Cs3CoF6 (Fm-3m, No. 225) was studied in DFT-r2SCAN (remark: not the ground state), where its maximum spin magnetic moment on a single atom equals 3.104 μB.

Within HSE06@PBE, Ba2LaRuO6 (C2/m, No. 12) (at 5 GPa) is found to have a maximum spin magnetic moment on a single atom of 1.997 μB. Measurements on Ba2LaRuO6 (C2/m) at ambient pressure find an ordered moment of 1.96 μB (for Ru, give or take 0.1, by neutron diffraction).